DFT results

Measurements on Li2O (Fm-3m) find a band gap of 8.0 eV. According to DD-RSH-CAM, Li2O (Pnma) has a theoretical widest gap near the Fermi level of 9.706 eV and a theoretical gap between filled and empty levels of 9.706 eV. At the PBEsol level, the (100) surface plane of GaInBSb3 (Imm2) (6.2 Å thin film) shows a work function of 4.63 eV. At the PBEsol+DMFT level, a slab cut parallel to the (100) plane of Ga2ZnV (≈9-Å-thick layer) shows a largest lasting moment of a d shell in the paramagnet of 2.402 μB and a largest instantaneous moment of a d shell of 2.945 μB. At the PBEsol level, a neutral N vacancy (site 3 of 5) in GaIn2Sc2N5 (R3m) (30-atom simulation cell) shows a theoretical widest gap near the Fermi level of 1.253 eV and a theoretical gap between filled and empty levels of 0.000 eV. At the HSE06 level, the (010) surface plane of Ga2In2BAs5 (Cm) (5.9 Å thin film) shows a mean distance to the nearest neighbour of 2.329 Å, a distance between the film's outermost nuclei of 4.844 Å and a shortest distance between two atoms of 2.038 Å. According to GAM, an As substitutional on Se in Zn4S2SeTe (I-4) (1-in-5 replacement) has a theoretical widest gap near the Fermi level of 1.345 eV and a theoretical gap between filled and empty levels of 0.141 eV. At the r2SCAN level, Al2CuPt2Ru (P-4m2) shows a lattice constant a of 4.070 Å and a lattice constant c of 6.013 Å. According to HSE06, Ir2Ru2La2AsP3 (C2) has a theoretical band gap of 0.00 eV. At the HSE06 level, a neutral Pd vacancy (site 2 of 4) in Pd7Cu4In (P-1) (24-atom cell, from the pure elements) (remark: doubtful: it includes the strain energy of another functional's geometry) shows a formation energy of 1.32 eV. At the r2SCAN level, Y2NiAl4Si2 (C2/m) shows a density of states within about 0.4 eV of the Fermi level of 0.307 states/eV per atom. According to HSE06, a neutral Ni antisite on the Co site (next to 4 Co, 2 Ir and 6 Ni) in Ni5Co6Ir (Cmmm) (36-atom simulation cell, with respect to the elemental phases) (remark: doubtful: it includes the strain energy of another functional's geometry) has a formation energy of -0.24 eV. According to HISS, the (001) surface plane of Nb4SbSe8 (F-43m) (5.3 Å thin film) (remark: doubtful: it includes the strain energy of another functional's geometry) has a surface energy of 0.24 J/m2.